{"formula": "9R Li", "xc": "PBEsol", "cell length a [Å]": 3.057, "c lattice constant [Å]": 22.30, "experimental value": "a = 3.101, c = 22.765 Å (9-layer polytype, polycrystal, 20 K, neutron powder diffraction by Berliner et al.)"}
{"formula": "monoclinic InTaS2Se2", "sg": "Pm", "case": "sheet, 1-layer slab", "xc": "PBE+D3(BJ)", "average nearest-neighbour interatomic distance [Å]": 2.518, "height difference Δz between the highest and lowest atoms [Å]": 3.098, "cell length a [Å]": 3.631, "unit-cell parameter b [Å]": 6.723}
{"formula": "BaPbSSe", "sg": "R3m", "case": "(11-20) surface, 6.8 Å film", "xc": "WC", "calculated electronic band gap [eV]": 1.2}
{"formula": "trigonal Ru2Ni", "sg": "P-3m1", "xc": "MACE-MPA-0 (machine-learned potential)", "atomic volume [Å^3/atom]": 13}
{"formula": "cubic NbC", "case": "substitutional chlorine impurity at the carbon site (Cl_C), Cl doping level: 25%", "xc": "LAK", "density of electronic states g(E) within roughly 0.4 eV on either side of the Fermi level [states/eV per atom]": 0.312}
{"formula": "rhombohedral ordered Ga0.5Al1.5O3", "sg": "R3", "case": "substitutional germanium impurity at the aluminum site (Ge_Al) (site 2 of 3), 1 in every 12 substituted", "xc": "LDA", "net spin magnetization integrated over the cell [μ_B]": 0.926, "max. atomic spin moment ms [μ_B]": 0.242}
{"formula": "rhombohedral ordered Hg0.2Zn0.8Se0.6Te0.4 (11-20)", "sg": "R3m", "case": "6.2 Å thick", "xc": "r2SCAN", "VBM depth below vacuum [eV]": 5.6}
{"formula": "MgCuP", "sg": "Pnma", "case": "Pb substituting for Cu, 1 in 8", "xc": "revPBE", "remark": "doubtful: it includes the strain energy of another functional's geometry", "substitution energy E_sub [eV]": 3.2}
{"formula": "orthorhombic InNa3O2", "sg": "Pmmm", "xc": "SCAN", "density of electronic states g(E) within roughly 0.4 eV on either side of the Fermi level [states/eV per atom]": 0.237}
{"formula": "monoclinic ordered Hf0.5Zr0.5NCl", "sg": "C2/m", "xc": "rev-vdW-DF2", "remark": "doubtful: it includes the strain energy of another functional's geometry", "E_f [eV/atom]": -2.1}
{"formula": "Hf2Si", "sg": "I4/mcm", "case": "neutral H interstitial, 24-atom cell, Si-rich", "xc": "PET-OMat-S (machine-learned potential)", "E_form [eV]": -0.6}
{"formula": "InN", "case": "substitutional magnesium impurity at the indium site (Mg_In), 1 in every 18 substituted", "xc": "PBE", "substitution energy E_sub [eV]": -0.2}
{"formula": "monoclinic ordered Zn0.75Cd0.25S0.75Se0.25", "sg": "Cm", "xc": "PET-OMAD-S (machine-learned potential)", "G_Hill [GPa]": 26.57, "Young's modulus (Voigt–Reuss–Hill average) [GPa]": 70.46, "highest Γ-point phonon frequency of the simulation cell [cm-1]": 317.2, "ΔH_mix relative to Zn4S3Se (Cm) and Cd4S3Se (Cm) [meV per atom]": 17.17}
{"formula": "tetragonal HfGeO4 (001)", "sg": "I41/a", "case": "5.3 Å thick", "xc": "PBE", "average nearest-neighbour interatomic distance [Å]": 1.849, "extent of the slab's atomic coordinates along the surface normal [Å]": 4.403, "minimum distance between any two atoms [Å]": 1.801}
{"formula": "tetragonal CoNi2Cu2", "sg": "I4/mmm", "xc": "MACE-MPA-0 (machine-learned potential)", "remark": "without LO-TO splitting", "highest-frequency Γ mode without LO–TO splitting [cm-1]": 256}
{"formula": "rutile GeO2 (001)", "case": "5.8 Å thick", "xc": "PBEsol", "average nearest-neighbour interatomic distance [Å]": 1.799, "extent of the slab's atomic coordinates along the surface normal [Å]": 5.769, "minimum distance between any two atoms [Å]": 1.799}
{"formula": "monoclinic InGa5P3Sb2As", "sg": "Pm", "xc": "PBEsol", "E_f [eV/atom]": -0.2}
{"formula": "MoSeTe", "sg": "P3m1", "case": "sheet, 2 layers", "xc": "LDA", "conduction band minimum below the vacuum level [eV]": 3.8}
{"formula": "Ag", "case": "(0001) film, ca. 7 Å thick", "xc": "PBEsol", "cell length a [Å]": 2.852, "average nearest-neighbour interatomic distance [Å]": 2.852, "height difference Δz between the highest and lowest atoms [Å]": 4.667}
{"formula": "AlCl3", "case": "substitutional germanium impurity at the aluminum site (Ge_Al) in a sheet, Ge doping level: 25%", "xc": "BLYP", "VBM depth below vacuum [eV]": 6.6}
{"formula": "W2S3Se", "sg": "P3m1", "case": "N substituting for S (site 3 of 3), 1 in 12", "xc": "PBE+D3(BJ)", "cell length a [Å]": 3.174, "c lattice constant [Å]": 12.20, "doped-site bond distance d_avg, averaged over the 3 nearest neighbours [Å]": 2.022, "lattice volume change on a per-atom basis [%]": -1.392}
{"formula": "tetragonal WO3", "sg": "P4/nmm", "case": "neutral oxygen vacancy defect (Vac_O) (next to 2 W), (001)-oriented, in-plane biaxial strain of -1%, supercell size 32 atoms", "xc": "PBEsol", "average outward relaxation of the first-neighbor shell around the defect [Å]": 0.133, "max. displacement of host atoms [Å]": 0.208}
{"formula": "triclinic Ge7Si5", "sg": "P1", "case": "neutral silicon vacancy defect (Vac_Si) (next to 4 Ge), supercell of 36 atoms", "xc": "PBE", "calculated energy gap between occupied and unoccupied states [eV]": 0.000}
{"formula": "NbWS2Te2", "sg": "P3m1", "xc": "PBE+D3(BJ)", "cell length a [Å]": 3.392, "c lattice constant [Å]": 12.88}
{"formula": "alpha-CsCl", "sg": "Pm-3m", "xc": "LDA", "calculated largest spacing between adjacent energy levels near the Fermi level [eV]": 4.597, "calculated energy gap between occupied and unoccupied states [eV]": 4.597, "experimental value": "band gap = 8.2 eV"}
{"formula": "cubic AuLiGa (110)", "sg": "F-43m", "case": "10.6 Å thick", "xc": "RPBE+D3", "remark": "doubtful: it includes the strain energy of another functional's geometry", "specific surface energy [J/m^2]": 1.0}
{"formula": "Ge", "xc": "PBE", "atomic volume [Å^3/atom]": 24, "experimental value": "volume = 22.63 Å³/atom (298 K, diffraction)"}
{"formula": "hexagonal ordered Ta0.5Nb0.5N", "sg": "P-6", "case": "neutral tantalum-on-niobium antisite defect (Ta_Nb) (site 3 of 3), 36-atom supercell, elemental reference states", "xc": "MACE-MPA-0 (machine-learned potential)", "E_form [eV]": -0.2}
{"formula": "phenacite-type Ge3N4 (0001)", "case": "4.6 Å thick", "xc": "PBE", "VBM depth below vacuum [eV]": 6.0}
{"formula": "monoclinic ordered W0.5Mo0.5O3", "sg": "Pc", "xc": "PET-OMat-S (machine-learned potential)", "K0 [GPa]": 65}
{"formula": "tetragonal Rb2CdCl4 (100)", "sg": "I4/mmm", "case": "13.0 Å thick", "xc": "HSE06", "calculated electronic band gap [eV]": 4.5}
{"formula": "Mo6AlSi", "sg": "Pm-3", "case": "neutral Mo-on-Al antisite, 32-atom cell, from the pure elements", "xc": "PET-MAD-S 1.6 (machine-learned potential)", "E_form [eV]": 1.8}